Simulation summary

r2SCAN predicts that HfPt5Zn2 (I4/mmm) has a formation energy of -0.86 eV/atom.
r2SCAN gives GdFeO3 (#62) a crystal density of 7.56 g/cm3, an energy relative to competing phases of -4 meV per atom and a cohesive energy per atom of 6.20 eV/atom. In the lab, GdFeO3 (Pnma) shows a density of 7.52 g/cm³ (orthorhombic perovskite).
r2SCAN+rVV10 gives orthorhombic GeS (Pnma) an incompressibility of 31 GPa. In the lab, GeS (Pnma) shows a bulk modulus of 40.7 GPa (alpha-SnS type).
HSE06 gives Ca3Cu4WO8 (C2/m) a magnetic moment of 0.00 μB per atom.
r2SCAN gives the (110) surface of GaAlP2 (Pmc21) a surface formation energy of 0.85 J/m2.
r2SCAN+rVV10 predicts that CS2 (#64) has a formation energy of 0.30 eV/atom.
r2SCAN+rVV10 gives CsIn2Te4 (#97) (remark: the magnetic order is undecided) a max. atomic moment of 0.12 Bohr magnetons, a saturation magnetisation μ_0M_s of 0.04 T, a Fermi-level spin polarization magnitude of 67 % and a ferromagnetic stabilization energy relative to the lowest competing magnetic order of 3 meV per magnetic atom.
HSE06 gives fergusonite LaNbO4 (#15) a theoretical min. direct gap of 5.43 eV. Experiment gives it a band gap of 4.35 eV (monoclinic fergusonite, powder, UV-vis diffuse reflectance).
r2SCAN+rVV10 gives CaPb2O2Br2 (C2/m) a theoretical band gap of 2.80 eV.
r2SCAN+rVV10 gives NaGa2AlAs2Te2 (#115) a theoretical min. direct gap of 0.80 eV.
r2SCAN predicts that a (221)-oriented surface of Ba2O(O2) (#60) has a surface formation energy of 0.53 J/m2.
r2SCAN+rVV10 gives the (21-31) surface of COS (R3m) a surface formation energy of 0.10 J/m2.